According to LDA, face-centered cubic Ta has a density of states within about 0.2 eV of the Fermi level of 1.255 states/eV per atom and a mean Fermi velocity of 5.527 10⁵ m/s. According to PBEsol, Hf2Sn2S7Se in Cm (+2% uniaxial strain along [001]) has an energy relative to the unstrained cell of 1.595 meV/atom and a uniaxial stress, positive in tension of 1.158 GPa. At the PBE level, monoclinic Bi4O4SeTe in C2/m, #12 (-1.5% [001] uniaxial strain) shows a longest distance from O to its first shell of neighbours of 2.365 Å and a mean transverse strain of 0.484 %. At the PBE level, cubic Mn in Im-3m, #229 (remark: not the ground state) shows a volume of 11.0 Å³ per atom. Experimentally, Mn (I-43m) has a volume of 12.21 Å³/atom (298 K, diffraction). At the PBE level, monoclinic NiAs2 (nickel arsenide) in C2/c, #15 (+3% [001] uniaxial strain) (remark: without LO-TO splitting) shows a top optical phonon of 294 cm⁻¹. At the HSE06 level, NaAgCl2 in P4/mmm shows a calculated smallest direct gap of 4.976 eV. At the PBE level, ScTaO4 in P-4m2 (at 4.5 GPa) shows a volume of 10.4 Å³ per atom. According to PBE+D3(BJ), WMoS4 in P-6m2 (-2% biaxial strain in the (0001) plane) has a volume of 16.8 Å³ per atom. At the PBEsol level, trigonal ordered Ge0.75Si0.25 in P3m1, #156 (+2.4% [11-20] uniaxial strain) shows a lattice constant a of 3.963 Å, a lattice constant c of 19.53 Å, a density of 4.543 g/cm³, a mean distance to the nearest neighbour of 2.427 Å, a shortest distance from Ge to its first shell of neighbours of 2.420 Å and a longest distance from Ge to its first shell of neighbours of 2.475 Å. At the r²SCAN level, monoclinic In4Ag2LiNaS8 in C2, #5 ((001)-plane biaxial strain: +4.5%) shows a volume of 25.9 Å³ per atom. At the PBEsol level, 6R-CaSi2 in R-3m, #166 (R-3m starting geometry (form 2)) shows an energy relative to the R-3m (form 1) structure of -8.72 meV/atom. According to PBE, trigonal ordered Hg0.25Cd0.75S in P3m1, #156 (at the lattice parameters of HgZn3S4) has a mean distance to the nearest neighbour of 2.412 Å and a mean distance from the Cd site to its 4 nearest neighbours of 2.413 Å. At the RPBE level, hexagonal TaMoN2 (tantalum molybdenum nitride) in P-6, #174 (+3% [11-20] uniaxial strain) shows a density of states within about 0.4 eV of the Fermi level of 0.450 states/eV per atom. At the PBE level, hexagonal W-Pb compound WPb2 in P6222, #180 (pressure: 1.5 GPa) shows a change in volume of -1.602 %. At the r²SCAN level, HfZrTi2Si2Ge2 in Pm (-3% biaxial strain in the (100) plane, other dimensions held) shows a density of states within about 0.4 eV of the Fermi level of 0.323 states/eV per atom, an energy relative to the unstrained cell of 35.83 meV/atom and a mean in-plane stress, positive in tension of -12.12 GPa. At the PBE+rVV10L level, marcasite-type RuTe2 in Pnnm (+2.4% uniaxial strain along [100]) (remark: doubtful: the gap is so narrow that the bands may be crossed or inverted) shows a calculated smallest direct gap of 0.987 eV.